How well do first-principles methods describe Ca2MgSi2O7 (P-421m)?

Static dielectric constant: expt.: 11.83 (in the basal plane, two-terminal capacitance at 1 MHz) | calculated: revPBE+D3 11.2; PBE+D3 11.5; HSE06 11.5; HSE06+D3 10.2; B3LYP 11.9; RPBE 13.6; r2SCANh 10.4; revPBE 13.6; PBE0 11.6; LDA 11.2; PBE 12.9; r²SCAN 10.7; PBEsol 12.3; r2SCAN+rVV10 10.1
C33: expt.: 151 GPa (295 K, piezoelectric resonance) | calculated: LDA 169 GPa; r²SCAN 164 GPa; PBEsol 152 GPa; HSE06 158 GPa; PBE0 158 GPa; BEEF-vdW 146 GPa; SevenNet-0 (machine-learned potential) 144.3 GPa; rVV10 158 GPa; vdW-DF3-opt2 159 GPa; HSE06+D3 171 GPa; B3LYP 154 GPa; revPBE+D3 154 GPa; BLYP 139 GPa; PBE 143 GPa
C13: expt.: 66 GPa (295 K, piezoelectric resonance) | calculated: PBE0 50.8 GPa; PBE+D3 51.4 GPa; PBEsol 51.4 GPa; LDA 60.2 GPa; BEEF-vdW 43.9 GPa; LAK 56.3 GPa; PBE 45.1 GPa; r2SCANh 55.2 GPa; AM05 45.8 GPa; revTPSS 50.4 GPa; r²SCAN 54.5 GPa; RPBE 35.8 GPa; HSE06 50.4 GPa; MS2 53.8 GPa
Bulk modulus: expt.: 93.5 GPa (powder, synchrotron X-ray diffraction); 99 GPa (powder, synchrotron X-ray diffraction below about 1.7 GPa) | calculated: PBEsol 91.3 GPa; HSE06 93 GPa; PBE 84.9 GPa; SevenNet-0 (machine-learned potential) 83.61 GPa; rev-vdW-DF2 91.9 GPa; optB88-vdW 93.7 GPa; PBE0 93.6 GPa; BEEF-vdW 84.6 GPa; r2SCAN0 101 GPa; LDA 102 GPa; MS2 95.5 GPa; RPA, on the r2SCAN structure 96.5 GPa; RPBE 74.7 GPa; r²SCAN 97 GPa
Lattice constant c: expt.: 5.007 Å (293 K, Guinier-Lenné powder XRD); 5.01 Å (melilite, 298 K, X-ray diffraction); 5.011 Å (akermanite, powder, XRD Rietveld refinement); 5.005 Å (akermanite, synthetic) | calculated: PBE+D3 4.997 Å; r²SCAN 4.984 Å; HSE06 5.006 Å; r2SCAN+D4 4.968 Å; PBE 5.051 Å; revPBE 5.113 Å; PBE0 5.002 Å; PBEsol 4.977 Å; LDA 4.902 Å; optB88-vdW 5.002 Å; vdW-DF3-opt2 4.987 Å; r2SCAN+D3 4.961 Å; vdW-DF2 5.083 Å; r2SCANh 4.976 Å
C44: expt.: 30 GPa (295 K, piezoelectric resonance) | calculated: LAK 30.4 GPa; BLYP 15.2 GPa; HSEsol 26.2 GPa; LDA 28.4 GPa; PBE 19.3 GPa; r²SCAN 28.5 GPa; vdW-DF-cx 27 GPa; MS2 27.1 GPa; SevenNet-0 (machine-learned potential) 20.34 GPa; PBEsol 23.1 GPa; PBE0 23.7 GPa; HSE06+D3 30.6 GPa; HSE06 23.3 GPa; revPBE+D3 26.8 GPa
C66: expt.: 54 GPa (295 K, piezoelectric resonance) | calculated: r²SCAN 63.5 GPa; vdW-DF-cx 58.7 GPa; revPBE+D3 58.4 GPa; BEEF-vdW 60.7 GPa; LDA 62.1 GPa; PBEsol 59.1 GPa; PBE 58.7 GPa; vdW-DF3-opt2 60 GPa; RPBE 57 GPa; r2SCAN+D3 64 GPa; PBE0 63.8 GPa; revPBE 57.3 GPa; HSE06 63.8 GPa; r2SCAN+rVV10 63.6 GPa
C11: expt.: 175 GPa (295 K, piezoelectric resonance) | calculated: PBE0 152 GPa; r²SCAN 158 GPa; RPBE 123 GPa; optB88-vdW 153 GPa; HSE06 152 GPa; optB86b-vdW 151 GPa; PBEsol 144 GPa; revPBE 125 GPa; SevenNet-0 (machine-learned potential) 128.8 GPa; BEEF-vdW 145 GPa; vdW-DF2 146 GPa; HSEsol 157 GPa; LDA 158 GPa; PBE 137 GPa
Volume: expt.: 12.81 Å³/atom (diffraction); 12.82 Å³/atom (348 K, diffraction); 12.81 Å³/atom (300 K, diffraction) | calculated: PBE0 12.79 Å³/atom; r²SCAN 12.7 Å³/atom; LDA 12.15 Å³/atom; TM 12.69 Å³/atom; vdW-DF2 13.38 Å³/atom; BEEF-vdW 13.25 Å³/atom; HSE06 12.8 Å³/atom; r2SCAN+rVV10 12.57 Å³/atom; rev-vdW-DF2 12.81 Å³/atom; HSEsol 12.47 Å³/atom; rVV10 12.98 Å³/atom; PBEsol 12.67 Å³/atom; optB86b-vdW 12.77 Å³/atom; PBE 13.13 Å³/atom
Band gap: expt.: 7.0 eV (optical gap, roughly, between 10 K and room temperature, from the excitation spectra of Eu²⁺) | calculated: rVV10 4.29 eV; PBE0 7.01 eV; r2SCAN0 7.46 eV; vdW-DF2 4.39 eV; vdW-DF-cx 4.60 eV; rev-vdW-DF2 4.51 eV; r²SCAN 5.23 eV; r2SCANh 6.11 eV; WC 4.50 eV; PBE 4.50 eV; GW (G0W0@r2SCAN) 7.71 eV; HSE06 6.28 eV; TM 4.43 eV; PBE+D3 4.61 eV